How well do first-principles methods describe BaHfN2 (P4/nmm)?

Direct gap. Calculations give 2.87 eV with HISS, 2.52 eV with GW (G0W0@r2SCAN), 1.59 eV with MS0, 2.54 eV with DD-r2SCANH, 1.30 eV with PBE, 1.69 eV with r2SCAN, 2.32 eV with HSE06, 1.16 eV with LDA, 2.70 eV with B3PW91, 1.30 eV with TPSS, 1.14 eV with PBEsol, 1.12 eV with WC, 1.80 eV with sX-LDA and 3.19 eV with QSGW. In the lab it is 2.18 eV (smallest direct gap, 298 K, diffuse reflectance).

Lattice constant c. Calculations give 8.402 Å with HSE06 and 8.393 Å with r2SCAN. In the lab it is 8.382 Å (powder, diffraction).

Band gap. Calculations give 2.28 eV with HSE06, 1.11 eV with PBEsol, 2.57 eV with DD-r2SCANH with spin-orbit coupling, 2.52 eV with GW (G0W0@r2SCAN), 1.30 eV with optB88-vdW, 1.15 eV with LDA, 2.99 eV with PBE0, 1.60 eV with r2SCAN+SOC, 1.67 eV with r2SCAN, 1.52 eV with GAM, 1.77 eV with sX-LDA, 1.62 eV with r2SCAN+rVV10, 2.25 eV with mTASK and 1.30 eV with PBE. Experiment gives 2.17 eV (polycrystal, optical absorption edge).